Computed values

When TaNb4N5 in No. 38 is calculated with r2SCAN meta-GGA, the density of states within about 0.4 eV of the Fermi level is 0.114 states/eV per atom. We ran DFT (PBE) on a neutral F interstitial defect in layered alpha-LiAlO2 (supercell size: 28 atoms) and found that its net spin moment of the cell is 1 μB and its largest spin moment on one atom is 0.424 μB. When a neutral Ar interstitial in LaNbO4 in I41/a (24-atom cell) is calculated with r2SCAN meta-GGA, the largest shift of a host atom is 0.564 Å. We ran DFT (PBE) on the (100) facet of FeNi6 in No. 12 (12.4 Å thick layer) and found that its work function is 4.7 eV. When WMoS4 in P-3m1 is calculated with DFT-LDA, the theoretical widest gap near the Fermi level is 0.861 eV and the theoretical gap between filled and empty levels is 0.861 eV. In experiments on WMoS4 (alloy, P63/mmc), the band gap is 1.4 eV (photoluminescence at ambient conditions). We ran DFT (PBEsol) on Ge2SiN4 in I-42d and found that its lattice constant a is 6.731 Å and its lattice constant c is 6.612 Å. When the (110) facet of zincblende GaP (15.4 Å thick layer) is calculated with DFT (PBEsol), the electron affinity is 4.3 eV. Experiment gives it an electron affinity of 3.45 eV (single crystal, (110) face, cleaved surface, approximate preliminary value, photoemission). We ran DFT (PBEsol) on a neutral Nb vacancy defect (next to 4 As and 2 P) in TaNbAsP in No. 8 (supercell size: 36 atoms) and found that its mean outward shift of the defect site's first shell of neighbours is -0.068 Å and its largest shift of a host atom is 0.142 Å. We ran DFT (PBEsol) on the (11-20) facet of TaSiC2 in No. 156 (9.6 Å thick layer) and found that its work function is 4.0 eV. When NiZnGaBi in P3m1 is calculated with SevenNet-l3i5 (machine-learned potential), the bulk modulus is 58 GPa. We ran HSE06 hybrid DFT on a neutral O interstitial defect in cubic Mg2Si (supercell size: 24 atoms) and found that its theoretical widest gap near the Fermi level is 0.429 eV and its theoretical gap between filled and empty levels is 0.429 eV. Experiment gives undoped Mg2Si (cubic, Fm-3m) a band gap of 0.77 eV. We ran HSE06@PBE on an ultrathin sheet of beta-InSe in No. 194 (3-layer-thick film) and found that its theoretical band gap is 1.4 eV. Experiment gives bulk InSe (P63/mmc) a band gap of 1.27 eV (300 K, optical absorption). We ran DFT (PBEsol) on Co3CuAg2Sn2 in No. 25 (remark: doubtful: the cell and its end members may not have kept one structure) and found that its energy of mixing from Co3Cu3Sn2 and Co3Ag3Sn2 in the Pmm2 structure is 26.75 meV/atom. We ran DFT-LDA on ilmenite NaSbO3 in No. 148 and found that its volume is 13 Å³/atom. Experimentally, it has a volume of 12.92 Å³/atom (diffraction). We ran DFT (PBE) on the (010) surface of ZrWGe2Si2 in Amm2 (4.8 Å film) and found that its work function is 4.1 eV. We ran r2SCAN meta-GGA on neutral In on the Al site (site 1 of 2) in In3Al2As5 in No. 160 (supercell size: 40 atoms) and found that its mean outward shift of the defect site's first shell of neighbours is 0.128 Å and its largest shift of a host atom is 0.147 Å. We ran rev-vdW-DF2 on Tl2Ti2AsPSe10 in No. 8 and found that its mean spacing of the layers is 5.748 Å. When neutral Rb on the Cs site in CsRbH2 in No. 166 (28-atom supercell, elemental reference states) is calculated with revPBE (remark: doubtful: it includes the strain energy of another functional's geometry), the defect formation energy is -0.1 eV. We ran DFT (PBEsol) on the (11-20) facet of InAlAsSb in No. 160 (8.6 Å thick layer) and found that its mean distance to the nearest neighbour is 2.567 Å, its distance between the film's outermost nuclei is 7.667 Å and its shortest distance between two atoms is 2.463 Å. We ran DFT (PBE) on a Zn substitutional on In in InSb in No. 156 (substitution level 1/18) and found that its substitution energy is 0.4 eV. When the (11-20) facet of RuIr in No. 187 (5.4 Å thick layer) is calculated with DFT (PBE), the density of states within about 0.2 eV of the Fermi level is 1.608 states/eV per atom. When the (001) facet of WMoSi4 in No. 141 (11.7 Å thick layer) is calculated with DFT (PBEsol), the mean distance to the nearest neighbour is 2.548 Å, the distance between the film's outermost nuclei is 10.24 Å and the shortest distance between two atoms is 2.505 Å. We ran DFT (PBEsol) on 1T-PtTe2 (remark: doubtful) and found that its mean Fermi velocity is 5.410 10⁵ m/s. We ran DFT (PBE) on the (010) facet of WP2 in No. 36 (11.1 Å thick layer) (remark: doubtful: it includes the strain energy of another functional's geometry) and found that its surface energy is 1.4 J/m2.